compound & space group & functional & result \\
\hline
CsCl-type RbF & - & r2SCAN & net magnetic moment μ 0.00 μB/atom \\
LiEu$_{3}$N$_{2}$ & R$\bar{3}$m, no. 166 & the Hubbard-I limit (on PBEsol, with multiplets scaled to measurement) & f-ion oxidation state (Hubbard-I) 3; valence-band-to-f charge-transfer energy in the Hubbard-I approximation 0.0 eV \\
EuIr$_{6}$B$_{4}$ & P6/mmm, no. 191 & r2SCAN & incompressibility 240 GPa \\
MgCdTe2 & P-4m2 & r2SCAN+rVV10 & volume per atom 34.0 Å³/atom \\